Computed values

N-Nb2O5 (C2/m)
functional: DD-r2SCANH with spin-orbit coupling
DD-r²SCANH Eg(min. direct) − Eg(fundamental): 0.46 eV

BeCHF₂ (P3̄m1)
functional: QSGW
lowest direct quasiparticle bandgap at the QSGW level: 7.32 eV

Al₂TiO₅ (aluminum titanate) (Cc), (510) slab
functional: r²SCAN
remark: may be polar
surface energy per unit area: 1.7 J/m²

Cr₄N₅Zr (I4/m), (100) slab
functional: r²SCAN
surface energy per unit area: 2.0 J/m²

Be₃N₃Sc (R3̄)
functional: r²SCAN
E_f: -1.4 eV/atom

Ag₃Al₂Cu₂Ni (P4/nmm)
functional: r²SCAN
bulk elastic modulus: 129 GPa

ErScNi (Pnma), interstitial H
functional: r²SCAN
remark: 4f moments left out
binding energy of a single interstitial H atom: 0.88 eV
change in cell volume induced by one extra hydrogen atom: 2.1 Å3
change in total magnetization of the cell upon insertion of one H atom: 0.00 Bohr magnetons

FeLiO₄V (Pnma)
functional: r2SCAN+U
V/N: 11 Å^3/atom

Co₂Ni₂Pt₅ (P4/mmm)
functional: r²SCAN
modulus of elasticity in shear: 99 GPa
E: 260 GPa

O₆Sr₃Ta (P2₁/c)
functional: r²SCAN
V/N: 15 Å^3/atom

Co₂SiTi (P4/mmm)
functional: r²SCAN
net spin moment: 0.5 μB per atom
experiment: Co2SiTi (Fm-3m): net moment 0.49 μB/atom (at 5 K, by SQUID magnetometry, on a polycrystal)

AlCY₂ (P6₃/mmc), (112̄0) slab
functional: r²SCAN
remark: perhaps lowered by a distortion
surface energy per unit area: 0.7 J/m²